Formula & Symmetry & System & Functional & Remark & Result & lab value \\
\hline
cubic GaMn3 & Pm-3n & uniaxial strain ∥ [111]: +1%, transverse dimensions constant & DFT-r2SCAN & doubtful & E_strain 0.690 meV atom⁻¹; σ (uniaxial, tension positive) 1.610 GPa & - \\
TiZrHfSe6 & - & 2D slab, -2.4% in-plane biaxial strain & PET-OMAD-S (machine-learned potential) & - & E_strain 9.668 meV atom⁻¹; average in-plane stress (tensile positive) -1.751 N/m & - \\
rhombohedral ordered Ga0.5AlIn0.5O3 & R3 & sheared by +2.25% between the [1-100] and [0001] axes & PBEsol+D3 & - & calculated band-gap energy 3.18 eV & - \\
hexagonal CaBPF10 & P-62m & - & DFT-PBEsol & - & mean atomic volume 12.2 A^3/atom & - \\
monoclinic GaCuAsCl & Cc & uniaxial strain ε = -0.75% along [010] & DFT-PBEsol & - & calculated band-gap energy 0.28 eV & - \\
LiTaP3O10H & C2 & - & DFT-PBEsol & - & mean distance between the tantalum site and the 6 closest atoms 2.091 Å & - \\
tetragonal aluminum orthotantalate & I4_1md & (001) biaxial strain, ε = +3% & PET-OMat-S (machine-learned potential) & - & mean atomic volume 11.0 A^3/atom & unstrained AlTaO4 (C2/m): volume = 11.73 Å³/atom (diffraction) \\
rhombohedral ordered Ga0.5Al0.5Sb & R3m & - & DFT-PBE & - & compression modulus 47 GPa & - \\
trigonal ordered Mg0.25Cd0.25Zn0.5O & P3m1 & (0001) biaxial strain, ε = +0.75% & PBE0@PBE & - & calculated band-gap energy 2.09 eV & - \\
orthorhombic Al2LaBaGe2 & Pmm2 & - & DFT (LDA) & - & calculated band-gap energy 0.00 eV & - \\
AuIn5Se8 & F-43m & - & DFT-PBEsol & - & density of states N(E) averaged over approximately EF ± 0.4 eV 0.253 states/eV per atom & - \\
trigonal CrTiN2 & P3m1 & - & DFT-PBE & - & enthalpy of formation -0.82 eV atom⁻¹ & - \\
trigonal ordered Tl2Ge0.5Sn0.5F6 & P-3m1 & - & MACE-MPA-0 (machine-learned potential) & - & Hill-averaged shear modulus GH 7.56 GPa; Young's modulus (Voigt–Reuss–Hill average) 20.62 GPa; elastic stiffness constant C11 40.61 GPa; elastic stiffness constant C12 25.14 GPa; elastic stiffness constant C13 15.83 GPa; elastic stiffness constant C33 34.50 GPa & - \\
trigonal AlYN2 & P3m1 & - & PET-OMAD-S (machine-learned potential) & - & compression modulus 125 GPa & - \\
orthorhombic Ta2NaO5 & Pmmn & in the NaV2O5 lattice & DFT-r2SCAN & - & mean nearest-neighbor separation 1.938 Å; mean distance between the tantalum site and the 5 closest atoms 1.964 Å & - \\
HfMo3N4 & P-3m1 & - & PET-MAD-S 1.6 (machine-learned potential) & without LO-TO splitting & highest Γ-point phonon frequency 546 cm⁻¹ & - \\